Simulation summary

Formula & Symmetry & Case & Method & Remark & Result & experimental value \\
\hline
Cd$_3$ZnSe$_4$ & #156 & - & PBEsol & - & length of lattice vector a 4.207 Å; unit-cell parameter c 13.87 Å & - \\
HfSiC$_2$ & #156 & - & GLLB-SC & - & conduction-band effective mass 0.84 m_e & - \\
FeCo$_4$ & #12 & (001) facet, 10.5 Å thin film & PBEsol & - & total magnetic moment per atom 1.83 Bohr magnetons per atom & - \\
ZnS & R3m & (11-20) surface, 3.8 Å film & PBE & - & avg. NN distance r$_{NN}$ 2.267 Å; film thickness measured between the outermost atomic centers 2.233 Å; shortest interatomic distance d$_{min}$ 2.264 Å & - \\
monoclinic CoGe & - & (100) facet, 11.4 Å thin film & PET-OMat-S (machine-learned potential) & - & specific surface energy 1.66 J m-2 & - \\
MgCd$_2$ZnSe$_4$ & #160 & substitutional arsenic impurity at the selenium site (As$_{\mathrm{Se}}$) (next to 3 Cd and 1 Mg), doped with 25% arsenic & LDA+U & doubtful & net spin magnetic moment per cell 0.184 Bohr magnetons; largest on-site spin moment 0.080 Bohr magnetons & - \\
ZrTiN$_2$ & #166 & - & PBEsol & - & V/N 10.6 Å^3/atom & - \\
Al & - & (001) facet, 4.0 Å thin film & optB88-vdW & - & electronic density of states near the Fermi level (within about 0.2 eV) 0.561 states/eV per atom & - \\
ZrN & #139 & substitutional carbon impurity at the nitrogen site (C$_{\mathrm{N}}$), 6.25% C doping, -3% biaxial strain in the (001) plane & PBE & - & length of lattice vector a 3.153 Å; unit-cell parameter c 4.664 Å; average distance from the dopant site to its 6 nearest neighbors 2.251 Å; ΔV/V (per-atom volumes) 0.152 % & - \\
CuPt-ordered InAlP$_2$ & - & (11$\bar{2}$0) facet, 8.1 Å thin film & r2SCAN & - & valence band maximum below the vacuum level 5.79 eV & - \\
Ta3Co8Al & C2/m & - & r2SCAN & - & electronic density of states near the Fermi level (within about 0.4 eV) 0.585 states/eV per atom & - \\
3R-TaS$_2$ & - & - & MS2 & doubtful: it includes the strain energy of another functional's geometry & formation energy -1.11 eV per atom & TaS2 (phase not stated): formation enthalpy -354 kJ/mol (298.15 K) \\
Bi$_3$SbS$_2$Te$_4$ & #8 & (010) facet, 4.2 Å thin film & LDA & - & valence band maximum below the vacuum level 4.92 eV & - \\
D022 ZrAl$_3$ & #139 & (100) facet, 5.9 Å thin film & PBEsol & doubtful: it includes the strain energy of another functional's geometry & specific surface energy 1.92 J m-2 & - \\
cubic BaZrO3 & Pm-3m & - & HSE06@PBE & - & calculated bandgap 5.10 eV & band gap 5.0 eV (perovskite, powder, optical spectroscopy) \\
IrO2 & Pa-3 & (110) surface, 3.4 Å film & PBEsol & - & avg. NN distance r$_{NN}$ 1.882 Å; film thickness measured between the outermost atomic centers 3.132 Å; shortest interatomic distance d$_{min}$ 1.861 Å & - \\
rock-salt SrTe & #225 & - & WC & - & Hill-averaged shear modulus G$_H$ 21.82 GPa; E$_{VRH}$ 54.51 GPa; elastic tensor component C$_{11}$ 87.55 GPa; elastic tensor component C$_{12}$ 10.54 GPa; elastic tensor component C$_{44}$ 14.63 GPa; Voigt-Reuss-Hill Poisson ratio ν$_{VRH}$ 0.249 & - \\
Hf$_3$TiC$_4$ & #123 & - & PET-MAD-S 1.6 (machine-learned potential) & - & K$_0$ 220 GPa & - \\
Cd$_6$SSe$_5$ & #156 & neutral antisite sulfur on the selenium sublattice (S$_{\mathrm{Se}}$) (site 3 of 5), 36-atom cell, μ$_i$ = μ$_i$(pure element) & PBEsol & - & E$_{form}$ -0.11 eV & - \\
CuGaBr$_4$ & #10 & sheet, layer count 3 & HSE06 & - & electron affinity 4.73 eV & - \\
NbWMo & #42 & (010) facet, 6.8 Å thin film & PBEsol & - & avg. NN distance r$_{NN}$ 2.709 Å; film thickness measured between the outermost atomic centers 4.593 Å; shortest interatomic distance d$_{min}$ 2.672 Å & - \\
Na$_6$BiSbO$_8$ & #3 & - & MACE-MPA-0 (machine-learned potential) & - & θ$_D$^el 405.0 K & - \\
MgGeAs$_2$ & #33 & (010) facet, 8.4 Å thin film & PBEsol+D3 & doubtful: it includes the strain energy of another functional's geometry & specific surface energy 0.70 J m-2 & - \\
rock-salt ZnO & - & (001) facet, 12.8 Å thin film & PBEsol & - & valence band maximum below the vacuum level 5.18 eV & ZnO (P63mc): ionisation energy 7.4 eV \\
La$_5$Bi$_3$ & #193 & substitutional tin impurity at the bismuth site (Sn$_{\mathrm{Bi}}$), doped with 16.7% tin & PBEsol & - & electronic density of states near the Fermi level (within about 0.4 eV) 1.046 states/eV per atom & - \\
MnTi$_2$SnO$_6$ & #146 & neutral manganese vacancy (V$_{\mathrm{Mn}}$), supercell of 40 atoms & PBEsol & - & average nearest-neighbor outward relaxation at the defect site 0.187 Å; displacement d$_{max}$ of the most displaced host atom 0.431 Å & - \\
rock-salt ScS & - & (001) facet, 10.3 Å thin film & r2SCAN & doubtful: it includes the strain energy of another functional's geometry & specific surface energy 0.59 J m-2 & - \\
BaCaTi$_2$O$_6$ & #38 & substitutional strontium impurity at the barium site (Sr$_{\mathrm{Ba}}$), on 1 of 4 sublattice sites & r2SCAN & - & length of lattice vector a 7.792 Å; b lattice parameter 5.538 Å; unit-cell parameter c 5.558 Å; average distance from the dopant site to its 12 nearest neighbors 2.791 Å; ΔV/V (per-atom volumes) -2.138 % & - \\
cotunnite-type BaH$_2$ & - & (010) facet, 8.2 Å thin film & PBEsol & - & specific surface energy 0.52 J m-2 & - \\
PdTa$_2$S$_4$Se$_2$ & #8 & sheet, layer count 2 & PBE+D3(BJ) & - & electronic density of states near the Fermi level (within about 0.2 eV) 0.150 states/eV per atom & - \\
NaAg$_2$ & #227 & neutral sodium vacancy (V$_{\mathrm{Na}}$), 24-atom simulation cell, Na-rich chemical potentials & PBEsol & - & E$_{form}$ 1.27 eV & - \\
Ta$_6$C$_2$N & #149 & - & PBE & - & V/N 13.8 Å^3/atom & - \\